First-principles data

Formula & Symmetry & Case & Functional & a-axis length [Å] & Lattice parameter b [Å] & Lattice parameter c [Å] & lab value \\
\hline
B6 La3 Ru8 & Fmmm, no. 69 & axes labelled in order of increasing length, a to c & r2SCAN meta-GGA & 5.560 & 9.784 & 17.545 & a = 5.561, b = 9.803, c = 17.552 Å (single crystal, 295 K, single-crystal X-ray diffraction, on the paper's own axes) \\